Compound  Space group  Case  observed  Theory  Remark  Volume [Å³/atom]
MoW2S9  Cmmm, no. 65  -  -  WC  -  27
VSi2C2Sn  P3m1  -  -  GGA-PBEsol  -  14
ZnSnO3  Pnma  -  -  GGA-PBEsol  -  11
InCu  P4/mmm, no. 123  -  -  PET-OMat-S (machine-learned potential)  -  18
NbHf5N6  P-3m1, no. 164  biaxial ε∥ = -1%, (0001) plane  -  r²SCAN  -  11
SnSi4Ge5  Cm  -  -  GFN1-xTB (tight binding)  -  24
LiLa  Pm-3m, no. 221  -  -  GGA-PBEsol  -  28
KBr (potassium bromide)  Pm-3m, no. 221  -  KBr (Fm-3m): volume = 35.69 Å³/atom (diffraction)  GGA-PBEsol  -  30
NbMoSe2Te2  P-6m2  -  -  PBE+rVV10L  -  24
Ga6InSb7  Imm2, no. 44  uniaxial strain ε = +1.5% along [010]  -  MACE-MPA-0 (machine-learned potential)  -  31
PbScPBr2  P-6m2, no. 187  -  -  r2SCAN+rVV10  -  36
cubic lead(II) titanate  -  3 GPa  PbTiO3 (P4mm) at ambient pressure: volume = 12.63 Å³/atom (diffraction)  PW91  -  12
Ruddlesden-Popper Sr2ZrO4  I4/mmm  -  -  rigid-ion Morse (force field)  -  16
rock-salt germanium(II) selenide  Fm-3m, no. 225  -  GeSe (Pnma): volume = 22.91 Å³/atom (diffraction)  GGA-PBE  -  23
MoP  P-6m2  +0.8% uniaxial strain along [0001]  unstrained MoP (P-6m2): volume = 14.35 Å³/atom (diffraction)  GGA-PBEsol  -  14
rhombohedral BaTiO3  R3m  -1.6% uniaxial strain along [0001]  unstrained BaTiO3 (R3m): volume = 12.84 Å³/atom (diffraction)  rigid-ion Morse (force field)  doubtful  13
delta-titanium(III) nitride  -  -  volume = 9.49 Å³/atom (diffraction)  PET-OMAD-S (machine-learned potential)  -  9
1T-tantalum disulphide  -  -  TaS2 (Fmm2): volume = 35.06 Å³/atom (diffraction)  r2SCAN+rVV10  -  20
TaNbC2  P-6m2  +0.75% biaxial strain in the (0001) plane  -  GGA-PBE  -  12
Al2CuIr  P63mc, no. 186  uniaxial strain ε = -2.4% along [1-100]  -  SevenNet-0 (machine-learned potential)  -  15
IrFe2Pt  P4/mmm  -  -  SevenNet-l3i5 (machine-learned potential)  -  14
AgLuSb4O12  P-1, no. 2  -  -  PET-MAD-S 1.6 (machine-learned potential)  -  14
SnGeC14  P-4m2  -1% biaxial strain in the (001) plane  -  RPBE+D3  -  8
ScInN2  P3m1, no. 156  P3m1-type order, 38% pairs of dissimilar atoms  -  PET-MAD-S 1.6 (machine-learned potential)  -  15